Calculated properties

crystal	symmetry	theory	atomic volume [Å³ per atom]	measured
Sr₂InTaO₆	P2₁/c	DFT-r2SCAN	13.4	volume 13.35 Å³/atom (diffraction)
Mg₂PN₃	Cmc2₁	DFT-r2SCAN	10.9	volume 10.87 Å³/atom (diffraction)